La₂O₂Se (I4/mmm, tetragonal) was studied in DFT-PBE, where its cell volume per atom equals 20.9 Å3/atom. In the lab, La2O2Se (P-3m1) shows a volume of 20.44 Å³/atom (diffraction).